{"compound": "GeInN2Zr4", "space_group": "P-6m2, No. 187", "method": "PBEsol", "cell volume per atom [Å3/atom]": 16}
{"compound": "Sc2S3 (scandium sesquisulfide)", "space_group": "R-3c, No. 167", "method": "HSE06", "cell volume per atom [Å3/atom]": 21}
{"compound": "intermetallic MnAu6CdAg", "space_group": "Cm, No. 8", "method": "PET-OMat-S (machine-learned potential)", "cell volume per atom [Å3/atom]": 18}
{"compound": "molybdenum palladium selenide (MoPdSe4)", "space_group": "P21/c, No. 14", "method": "r2SCAN", "remark": "doubtful: a missing or small moment may come from starting with too little spin, or none", "cell volume per atom [Å3/atom]": 20}
{"compound": "rubidium thallium iodide (RbTlI2)", "space_group": "R3m, No. 160", "method": "PBEsol", "cell volume per atom [Å3/atom]": 45}
{"compound": "Rh2CoSn", "space_group": "I4/mmm", "method": "N12", "cell volume per atom [Å3/atom]": 14}
{"compound": "lanthanum oxide (LaO2)", "space_group": "Immm, No. 71", "method": "r2SCAN", "cell volume per atom [Å3/atom]": 17}
{"compound": "ordered Mg0.4Cd0.6S0.6Te0.4", "space_group": "R3m, No. 160", "method": "PBEsol", "cell volume per atom [Å3/atom]": 28}
{"compound": "intermetallic Pu2ZnGa3", "space_group": "R-3m, No. 166", "method": "PBEsol", "cell volume per atom [Å3/atom]": 18}
{"compound": "intermetallic MoCu2Ru2Ni3", "space_group": "Pmm2, No. 25", "method": "PBEsol", "cell volume per atom [Å3/atom]": 12}
{"compound": "ordered ZnSn0.5Si0.5As2", "space_group": "I-42m, No. 121", "method": "r2SCAN", "cell volume per atom [Å3/atom]": 23}
{"compound": "SrMg2F6", "space_group": "P-31m", "method": "PBEsol", "cell volume per atom [Å3/atom]": 14}
{"compound": "cubic spinel zinc germanate", "space_group": "Fd-3m, No. 227", "experiment": "Zn2GeO4 (R-3): volume = 13.41 Å³/atom (diffraction)", "method": "SevenNet-l3i5 (machine-learned potential)", "cell volume per atom [Å3/atom]": 11}
{"compound": "barium calcium copper oxide (BaCaCuO3)", "space_group": "C2/m, No. 12", "method": "r2SCAN+D3(BJ)-ATM", "cell volume per atom [Å3/atom]": 14}
{"compound": "silver tin titanium sulfide (Ag2SnTiS4)", "space_group": "Pmn21, No. 31", "method": "LDA", "cell volume per atom [Å3/atom]": 22}
{"compound": "niobium sulfide (Nb5S4)", "space_group": "I4/m, No. 87", "method": "PET-MAD-S 1.6 (machine-learned potential)", "cell volume per atom [Å3/atom]": 17}
{"compound": "rhodium germanide (Rh5Ge3)", "space_group": "Pbam, No. 55", "method": "PBEsol", "cell volume per atom [Å3/atom]": 14}
{"compound": "V2O3 (vanadium(III) oxide)", "space_group": "C2/m, No. 12", "experiment": "V2O3 (R-3c): volume = 9.88 Å³/atom (diffraction)", "method": "PBEsol", "cell volume per atom [Å3/atom]": 9}
{"compound": "LaFeSi3", "space_group": "I4mm", "method": "PET-OMat-S (machine-learned potential)", "cell volume per atom [Å3/atom]": 17}
{"compound": "Co8Al", "space_group": "I4/mmm", "method": "PET-OMat-S (machine-learned potential)", "cell volume per atom [Å3/atom]": 11}
{"compound": "Cu4O4SSe3Y4", "space_group": "I4mm, No. 107", "method": "MACE-MPA-0+D3(BJ) (machine-learned potential)", "cell volume per atom [Å3/atom]": 16}
{"compound": "intermetallic HfFeNi4", "space_group": "R3m, No. 160", "method": "PBEsol", "cell volume per atom [Å3/atom]": 12}
{"compound": "Co4AlSi3Ge4", "space_group": "I-42m", "method": "PET-OMat-S (machine-learned potential)", "cell volume per atom [Å3/atom]": 14}
{"compound": "AlAs3BGa", "space_group": "Cm, No. 8", "method": "r2SCAN", "cell volume per atom [Å3/atom]": 20}